Ti3MnS6 in R-3
functional: PBEsol
magnetic moment: 0.29 μB per atom

orthorhombic Ta₇In in Cmmm, at 9 GPa
functional: r2SCAN
volume: 17.7 Å³ per atom

Al6NP4As in P3m1
functional: r2SCAN
bulk modulus: 95 GPa

rhombohedral In₇NSb₆ in R3m
functional: GAM
remark: doubtful: it includes the strain energy of another functional's geometry
formation energy: 0.18 eV per atom

rhombohedral Pt₂PdNi₄ in R3m, no spin
functional: PBEsol
density of states within about 0.4 eV of the Fermi level: 2.112 states/eV per atom
energy relative to the ferromagnetic start: 57.01 meV per Ni atom

trigonal ordered Mg₀.₃₇₅Zn₀.₆₂₅S₀.₇₅Te₀.₂₅ in P3m1
functional: r2SCAN
formation energy: -1.08 eV per atom

monoclinic ordered Ba₀.₅Sr₀.₅Nb₂O₆ in P2/m, +1.2% biaxial strain in the (100) plane
functional: AM05
computed band gap: 2.54 eV
measured: unstrained Ba0.5Sr0.5Nb2O6 (tetragonal tungsten bronze, P4bm): band gap = 3.26 eV (ceramic, spectroscopic ellipsometry)

rhombohedral ordered Sn₀.₅Ge₀.₂₅Si₀.₂₅ in R3̄m
functional: GFN1-xTB (tight binding)
volume: 27.6 Å³ per atom

triclinic C₁₀H₆Te₂ in P1̄, -2.4% biaxial strain in the (001) plane
functional: HSE06+D3
volume: 12.6 Å³ per atom
measured: unstrained C10H6Te2 (P-1): volume = 13.11 Å³/atom (298 K, diffraction)

rhombohedral Sr₂CoGe in R3m, +2% uniaxial strain along [0001]
functional: PBEsol
volume: 30.4 Å³ per atom

monoclinic C₁₀H₈N₂ in P2₁/c
functional: HSE06+D3
lattice constant a: 3.977 Å
lattice constant b: 9.211 Å
lattice constant c: 11.48 Å
density: 1.234 g/cm³
mean distance to the nearest neighbour: 1.163 Å
β of the conventional cell: 89.77 °
measured: a = 3.975, b = 9.263, c = 11.591 Å (100 K, diffraction, on the paper's own axes)

trigonal Cs₂SeO₃ in P321
functional: PET-OMAD-S (machine-learned potential)
lowest optical phonon at the zone centre (negative if imaginary): -34.06 cm⁻¹

tetragonal MnPd₃Co₃Pt in P4mm
functional: r2SCAN
density of states within about 0.2 eV of the Fermi level: 0.656 states/eV per atom
spin polarisation near the Fermi level: -58.09 %
largest spin moment on one atom: 3.970 μB

monoclinic Ba₄PtAu in C2/m
functional: r2SCAN
elastic Debye temperature: 98.13 K

trigonal Ta₅Nb in P3̄m1, -1.5% uniaxial strain along [0001]
functional: PBEsol
volume: 17.6 Å³ per atom

rhombohedral ordered Hf₀.₅Zr₀.₅TaN₂ in R3m
functional: N12
computed band gap: 0.00 eV

rhombohedral BeHg₃Te₃S in R3m
functional: TASK
electron effective mass: 0.09 electron masses

LiNbO3-type ZnTiO₃, +1.2% uniaxial strain along [0001]
functional: HSE06
volume: 10.3 Å³ per atom

orthorhombic AgNa₂AsS₄ in Pmn2₁, on the lattice of AgCu2AsS4
functional: PBEsol
computed smallest direct gap: 0.679 eV

tetragonal TiVAl in I4mm
functional: optB88-vdW
magnetic moment: 0.20 μB per atom

tetragonal Ir₄HgGa₃ in P4/mmm
functional: LDA
volume: 14.3 Å³ per atom

trigonal Na₂IrF₆ in P3̄1m, at 10 GPa
functional: rev-vdW-DF2
volume: 11.6 Å³ per atom

ScV2 in P6/mmm
functional: PBEsol
density of states within about 0.2 eV of the Fermi level: 1.048 states/eV per atom
mean Fermi velocity: 2.672 10⁵ m/s
shear modulus (Hill average): 43.44 GPa
Young's modulus (Hill average): 116.9 GPa
elastic constant C11: 201.7 GPa
elastic constant C12: 107.9 GPa

monoclinic Cu₂CdSiSe₃Te in Cm
functional: HSE06
computed smallest direct gap: 1.410 eV
hole mass (harmonic mean over directions): 0.359 m_e

Y2CuAgO4 in P-6m2
functional: HSE06
formation energy: -2.51 eV per atom

monoclinic ZnWSe₄ in P2/c
functional: r2SCAN
remark: doubtful: it includes the strain energy of another functional's geometry
formation energy: -0.27 eV per atom

orthorhombic WV₃O₈ in Cmmm, -2% biaxial strain in the (001) plane
functional: PBEsol
volume: 9.9 Å³ per atom

Mg2Cd2Se3Te in C2
functional: HSEsol
computed band gap: 2.21 eV

trigonal ordered Rb₀.₅K₀.₅PbAs in P3m1
functional: r2SCAN
volume: 34.5 Å³ per atom

monoclinic MnC₂N₂S₂ in C2/m, spins up-up-down
functional: rev-vdW-DF2
largest spin moment on one atom: 4.230 μB
energy relative to the parallel start: -78.96 meV per Mn atom
measured: MnC2N2S2 (C2/m): ordered moment = 4.02 μB (for Mn, 1.5 K, neutron powder diffraction)

orthorhombic ordered In₀.₂Al₀.₈P₀.₈As₀.₂ in Imm2
functional: SOGGA11
volume: 21.9 Å³ per atom

rhombohedral Mn₂Co₄AlGe in R3̄m
functional: r2SCAN
density of states within about 0.2 eV of the Fermi level: 0.416 states/eV per atom
spin polarisation near the Fermi level: 62.34 %
shear modulus (Hill average): 115.6 GPa
Young's modulus (Hill average): 291.7 GPa
elastic constant C11: 386.6 GPa
elastic constant C12: 127.1 GPa